crystal  symmetry  case  functional  remark  result  experiment
PRhF6  R-3  -  WC  -  maximum local spin moment 1.764 Bohr magnetons  -
PtAuAl4  P4/mmm  -  r2SCAN  doubtful: the cell and its end members may not have kept one structure  mixing enthalpy with respect to Fm-3m AuAl2 and Fm-3m PtAl2 1.380 meV per atom  -
Lu2MnCo2  Immm  on the lattice of Y2MnCo2  MACE-MPA-0 (machine-learned potential)  -  softest optical mode frequency at q = 0 (negative if unstable) 82.49 cm⁻¹  -
BaSeBr  Immm  -4.5% uniaxial strain along [010], other dimensions held  HSE06  -  calculated energy band gap 2.4 eV  -
Sr2ZnHg3Al4  Amm2  -  r2SCAN  -  electronic DOS in a window of about ±0.4 eV centered on the Fermi energy 0.316 states/eV per atom; maximum zone-centre vibrational frequency of the computational cell 271.5 cm⁻¹; mixing enthalpy with respect to I4/mmm SrZn2Al2 and I4/mmm SrHg2Al2 -11.38 meV per atom  -
CsPSSe2  Immm  -1.6% uniaxial strain along [100]  MS1  -  E(ε) − E(0) 0.694 meV per atom; longitudinal stress in uniaxial tension (+) or compression (−) -0.341 GPa  -
BeZn3S3Se  R3m  -  r2SCAN  -  volumetric mass density 4.144 g/cm^3; average nearest-neighbor distance 2.264 Å; unit-cell edge length a 3.769 Å; unit cell dimension c 37.16 Å; ⟨d⟩ from the Be site to its 4 NNs 2.218 Å  -
FeCo3Ni2  P2/m  -  EAM (force field)  -  incompressibility 169 GPa  -
Zr2In  P6_3/mmc  -  r2SCAN  -  unit-cell edge length a 5.061 Å; unit cell dimension c 6.051 Å; volumetric mass density 7.355 g/cm^3; average nearest-neighbor distance 2.957 Å; average nearest-neighbor distance around Zr (CN = 11) 3.192 Å  -
SrGaN  P4/nmm  -  r2SCAN  -  calculated energy band gap 0.0 eV  -
α-ZnP2  P43212  -  HISS  -  calculated lowest direct bandgap 2.610 eV  smallest direct gap 2.46 eV (at an unstated temperature)
In5PAs2Sb2  R3m  -  PBEsol  metallic, and in good metals electrons carry most of the heat; the lattice part leaves out scattering by electrons, so may be too high  softest optical mode frequency at q = 0 (negative if unstable) 25.72 cm⁻¹; average lattice thermal conductivity at 300 K 8.431 W/mK; in-plane (⊥ c) lattice thermal conductivity at 300 K 9.191 W/mK; directionally averaged lattice thermal conductivity at 300 K without isotope scattering 8.456 W/mK  -